Calculated properties

When orthorhombic AgNi2Sn (Pmm2) is calculated with r2SCAN, the theoretical E_gap is 0.00 eV. Experiment gives Cd0.5Zn0.5S0.5Se0.5 (wurtzite, P63mc) a band gap of 2.45 eV (film, 300 K, optical transmission). We ran PW91 on rhombohedral CdSSeZn (R3m) and found that its theoretical E_gap is 1.16 eV. When monoclinic CoGeNiSi (P21/m) (-4.5% (001) biaxial strain) is calculated with PBE, the theoretical E_gap is 0.00 eV. We ran HSE06 on cubic Be4O7Te (F-43m) and found that its theoretical E_gap is 2.91 eV. We ran GW (G₀W₀@PBE) on tetragonal HfO4Zr (P-4m2) (+3.6% strain applied along the [001] axis) and found that its theoretical E_gap is 6.02 eV. When hexagonal Al2SSe (P-6m2) is calculated with PBE0@PBE, the theoretical E_gap is 2.65 eV. When orthorhombic Al2AsGa2Sb3 (Fmm2) is calculated with PBE+D3, the theoretical E_gap is 0.26 eV. When orthorhombic CK4O6Zr (Imm2) is calculated with B3LYP, the theoretical E_gap is 5.12 eV.